DFT results

With optB88-vdW, we obtain for a neutral Zr-on-Sr antisite defect in Sr<sub>2</sub>ZrSnO<sub>6</sub> [I4/m] (30-atom cell, from the pure elements) (remark: doubtful: it includes the strain energy of another functional's geometry) an E<sub>f</sub> of 4.5 eV.
Calculations on TiTa<sub>2</sub>Nb<sub>2</sub>N<sub>5</sub> [C2/m] with GGA-PBEsol yield a lowest zone-centre optic mode frequency (negative when imaginary) of -30.39 cm-1.
Calculations on Tl<sub>2</sub>TiF<sub>6</sub> [P-3m1] with GGA-PBEsol yield an atomic volume of 16 A^3/atom.
With GGA-PBE, we obtain for a Mg-for-Sc substitution in ScNb<sub>3</sub>Re<sub>2</sub> [Cm] (1 in 6) a lattice parameter along the a axis of 9.295 Å, a length of lattice vector b of 5.297 Å, a cell parameter along the c axis of 5.469 Å, an average of the 16 shortest interatomic distances from the doping site of 3.173 Å and a volumetric strain based on volume per atom of -0.295 %.
With vdW-DF-cx, we obtain for a neutral Nb-on-Ta antisite in TaNb3N4 [C2] (32-atom cell, from the pure elements) (remark: doubtful: it includes the strain energy of another functional's geometry) an E<sub>f</sub> of 0.0 eV.
Calculations on the (100) surface of KAlF4 [I-4m2] (11.0 Å film) with HSE06@PBE yield a computed direct gap E<sub>g</sub>,dir of 8.304 eV.
With HSE03, we obtain for Co<sub>3</sub>Se<sub>4</sub> (tricobalt tetraselenide) [C2/m] a computed bandgap energy of 0.0 eV.
With PET-MAD-S 1.6+D3(BJ) (machine-learned potential), we obtain for an isolated sheet of BiSbTe<sub>3</sub> [C2/m] (1 layer) an E<sub>form</sub> of -0.2 eV atom⁻¹.
Calculations on HfSiC2 [R3m] with HSE06@PBE yield a computed direct gap E<sub>g</sub>,dir of 2.115 eV.
With GGA-PBE, we obtain for a (1 0 0)-oriented tetragonal zirconium(IV) oxide surface (10.9 Å film) a nearest-neighbor distance averaged over all atoms of 2.039 Å, a film thickness (nucleus to nucleus) of 9.460 Å and a shortest interatomic distance of 2.010 Å.
Calculations on a (11-20)-oriented SrCu<sub>2</sub>Ga surface [R-3m] (8.4 Å film) with r2SCAN meta-GGA yield a density of electronic states g(E) within roughly 0.2 eV on either side of the Fermi level of 0.608 states/eV per atom.
With PBEsol+D3(BJ), we obtain for rhombohedral lanthanum oxide fluoride an atomic volume of 15 A^3/atom. In experiments on it, the volume is 15.96 Å³/atom (diffraction).
Calculations on the (100) surface of MnP-type NiSi [Pnma] (13.0 Å film) with r2SCAN meta-GGA yield a surface energy of 2.4 J m⁻².
With DFT-LDA, we obtain for a (0 1 0)-oriented Ag<sub>2</sub>CuAl surface [Cm] (7.4 Å film) (remark: doubtful: it includes the strain energy of another functional's geometry) a surface energy of 1.7 J m⁻².
With GGA-PBE, we obtain for rock-salt zinc monoxide an atomic volume of 10 A^3/atom. Experimentally, ZnO (P63mc) has a volume of 11.80 Å³/atom (diffraction).
Calculations on ReMoO<sub>6</sub> [P4/nmm] with GGA-PBE yield a density of electronic states g(E) within roughly 0.4 eV on either side of the Fermi level of 0.173 states/eV per atom.
With revTPSS, we obtain for Ta<sub>2</sub>O<sub>5</sub> (ditantalum pentoxide) [Pmmn] a computed bandgap energy of 2.3 eV. Experimentally, Ta2O5 (phase not stated) has a band gap of 4.0 eV (n-type).
Calculations on cubic titanium(IV) carbide with GFN1-xTB (tight binding) yield an atomic volume of 10 A^3/atom. In the lab, it shows a volume of 10.13 Å³/atom (diffraction).
With GGA-PBE, we obtain for tetragonal γ-lithium aluminium oxide a computed direct gap E<sub>g</sub>,dir of 4.790 eV.
With GGA-PBEsol, we obtain for a Nb-for-Sn substitution (3-fold site) in Sn<sub>2</sub>CGe [R3m] (1 in 14) a density of electronic states g(E) within roughly 0.4 eV on either side of the Fermi level of 0.337 states/eV per atom.
Calculations on SrCaTi2O6 [Fm-3m] with GGA-PBEsol yield a highest phonon frequency at q = 0 for the cell used in the calculation of 857.1 cm-1.
With GGA-PBEsol, we obtain for a (11-20)-oriented Ga<sub>3</sub>AlP<sub>3</sub>As surface [R3m] (5.8 Å film) a computed bandgap energy of 0.3 eV.
With PET-OMat-S (machine-learned potential), we obtain for a P-for-C substitution (next to 3 Si and 1 Ta) in TaSiC<sub>2</sub> [P6<sub>3</sub>mc] (1 in 16) a substitution energy of 0.0 eV.
With PET-OMat-S (machine-learned potential), we obtain for TlSe-type thallium indium selenide an atomic volume of 30 A^3/atom. Measurements on it find a volume of 27.90 Å³/atom (diffraction).